Computed values

C49 hafnium disilicide by DFT (r2SCAN) => volume 16 Å³ per atom [measured: volume = 16.23 Å³/atom (diffraction)]
zirconium cobalt arsenide (Zr₆CoAs₂) (space group P6̄2m, No. 189) by DFT (r2SCAN) => calculated electronic band gap 0.0 eV
AgSi₂₃O₄₈ (space group P1, No. 1) by DFT (r2SCAN) => formation enthalpy -2.8 eV atom⁻¹
barium tantalum oxide (Ba₂Ta₁₅O₃₂) (space group R3̄, No. 148) by DFT (r2SCAN) => mass per unit volume 9.30 g/cm³, E_compound − E_competing phases -17 meV atom⁻¹, cohesive energy 7.39 eV atom⁻¹, density of states at the Fermi energy 0.20 per eV per atom
MnNi7 (space group Fm-3m) by DFT (r2SCAN) => current spin polarisation (positive for majority spin) 39 %, minimum plasma energy ħω_p over all directions 6.35 eV, maximum plasma frequency over all directions 6.35 eV, ρ × λ 6.4 10⁻¹⁶ Ω m², best-axis resistivity scaling figure of merit ρ0 × λ 6.4 10⁻¹⁶ Ω m², ρλ along the worst axis 6.4 10⁻¹⁶ Ω m²
intermetallic GaSn₂Bi (space group R3m, No. 160), (101̄1) slab by r²SCAN+rVV10 => surface energy per unit area 0.8 J/m²
Zn₄TeSe₃ (space group P4̄3m, No. 215) by HSE06 with spin-orbit coupling => offset of the lowest direct bandgap above the fundamental bandgap (HSE06 hybrid functional with spin–orbit interaction) 0.00 eV, SOC-induced band gap narrowing (HSE06) 0.20 eV
Sr₂SiO₄ (strontium orthosilicate) (space group Pnma, No. 62) by G0W0@r²SCAN => calculated difference between the direct and fundamental G0W0 band gaps without excitonic effects 0.08 eV